Ru$_{4}$Ir [R$\bar{3}$m] | r²SCAN | E$_{form}$: 0.06 eV/atom
TiAgAuGa [P4/nmm] | PBEsol+DMFT | largest long-lived d-shell local moment in the paramagnetic state: 0.581 μB | largest unscreened (instantaneous) d-shell local moment: 1.733 μB | mass enhancement factor: 1.447
HfZr$_{2}$Cu [P4/mmm], (1 1 0) facet, 6.7 Å film | HSE | electronic density of states near the Fermi level (within about 0.2 eV): 1.101 states/eV per atom
FeNi$_{7}$ [P$\bar{6}$m2] | DFT-LDA | electronic density of states near the Fermi level (within about 0.4 eV): 1.503 states/eV per atom | spin polarization ratio near the Fermi energy: -53.33 % | largest on-site spin moment: 2.186 μB
ZrPd$_{2}$Sb [P6$_{3}$/mmc], (10$\bar{1}$0) facet, 11.5 Å film | HSE03 | electronic density of states near the Fermi level (within about 0.2 eV): 0.271 states/eV per atom
La$_{5}$Sn$_{3}$O [Fmmm], $\mathrm{F_{O}}$, 1 in 4 | GGA-PBEsol | energy of substitution: 0.51 eV
Co$_{4}$Pd$_{2}$PtMn$_{2}$ [C2/m] | HSE (remark: doubtful: it includes the strain energy of another functional's geometry) | E$_{form}$: -0.24 eV/atom
Fe$_{2}$Pt$_{5}$Ge [Pbam] | BEEF-vdW | electronic density of states near the Fermi level (within about 0.4 eV): 0.947 states/eV per atom | largest on-site spin moment: 3.050 μB
Ga$_{2}$O$_{3}$ [Pbcn], (0 1 0) facet, 7.5 Å film | DFT-LDA | electron affinity: 5.90 eV [expt.: Ga2O3 (β): electron affinity 4 eV (bulk)]
CaMn$_{4}$Al$_{8}$ [I4/mmm], $\mathrm{Ni_{Mn}}$, 12.5% Ni | HISS | electronic density of states near the Fermi level (within about 0.4 eV): 0.304 states/eV per atom | spin polarization ratio near the Fermi energy: -34.14 % | net μ$_{spin}$ per cell: 26.09 μB | largest on-site spin moment: 4.073 μB
Ti$_{6}$Ga$_{2}$N [P4/mmm], $\mathrm{Si_{Ga}}$, 1 in 8 | HSE | energy of substitution: -0.62 eV
SnCoGe [F$\bar{4}$3m], (1 1 0) facet, 6.2 Å film | r²SCAN | computed electronic band gap: 0.00 eV
Mn6FeCo [P4/mmm], Ru substituting for Fe, 1 in 4 | GGA-PBEsol (remark: doubtful) | electronic density of states near the Fermi level (within about 0.4 eV): 1.187 states/eV per atom | spin polarization ratio near the Fermi energy: 6.84 % | net μ$_{spin}$ per cell: 3.583 μB | largest on-site spin moment: 1.819 μB
TiSnNbS$_{6}$ [Cm], $\mathrm{Bi_{Sn}}$, 25% Bi | r2SCAN+D3(BJ) | electronic density of states near the Fermi level (within about 0.4 eV): 0.303 states/eV per atom
ordered Zr$_{2.5}$Ti$_{0.5}$Ir [P$\bar{4}$m2] | r²SCAN (remark: doubtful: the cell and its end members may not have kept one structure) | ΔH$_{mix}$ relative to Ti$_{3}$Ir (Pm$\bar{3}$n) and Zr$_{3}$Ir (Pm$\bar{3}$n): 23.47 meV per atom
AgBO$_{2}$ [C2/c] | GGA-PBEsol | hole conductivity effective mass (directional harmonic mean): 1.795 m_e | Hill shear modulus: 26.13 GPa | aggregate Young's modulus Y (VRH): 70.90 GPa | polycrystalline Poisson's ratio ν (Hill average): 0.356 | v$_{L}$ (polycrystal): 4.755 km/s
CoAu$_{2}$AgIn [P3m1], (11$\bar{2}$0) facet, 6.5 Å film | HSE (remark: doubtful: the cells may differ in a second way, such as a distortion that only some of them made, so their differences needn't come from the stated change) | workfunction: 4.31 eV
SrMgAgSn$_{2}$ [I$\bar{4}$m2], (1 0 0) facet, 6.9 Å film | r²SCAN | workfunction: 3.71 eV
TiTaNiAu [P4mm], Co substituting for Ni, 1 in 8 | r²SCAN | lattice constant a: 3.190 Å | lattice parameter c: 6.059 Å | average nearest-neighbor distance at the 14-coordinate dopant site: 2.864 Å | per-atom volume change ΔV/V$_{0}$: -0.052 %
ScTaCo$_{2}$Bi$_{2}$ [Pmn2$_{1}$], (1 0 0) facet, 8.6 Å film | GGA-PBEsol | electron affinity: 4.02 eV
Cu$_{2}$SiS$_{3}$ [Cmc2$_{1}$], $\mathrm{Sn_{Cu}}$, 1 in 12 | HSE | computed widest band gap in the vicinity of the Fermi level: 0.854 eV | computed energy gap between occupied and unoccupied states: 0.854 eV | net μ$_{spin}$ per cell: 1 μB | largest on-site spin moment: 0.209 μB [expt.: undoped Cu2SiS3 (Cc): band gap 2.56 eV (powder)]
Ni$_{2}$B [Pnma] | r²SCAN | lattice constant a: 5.204 Å | b-axis length: 3.202 Å | lattice parameter c: 6.239 Å | density: 8.191 g cm⁻³ | average nearest-neighbour interatomic distance: 2.072 Å | shortest interatomic contact: 2.023 Å [expt.: Ni2B (CuAl2 type, I4/mcm): density 7.9 g/cm³]
Ga$_{7}$P$_{2}$As$_{5}$ [I$\bar{4}$m2], $\mathrm{Va_{P}}^{×}$, 28-atom cell, from the pure elements | HSE (remark: doubtful: it includes the strain energy of another functional's geometry) | E$_{form}$: 3.37 eV
In$_{4}$Ga$_{2}$B$_{2}$As$_{7}$N [P1], close pair | r²SCAN | d$_{min}$(N–N): 3.667 Å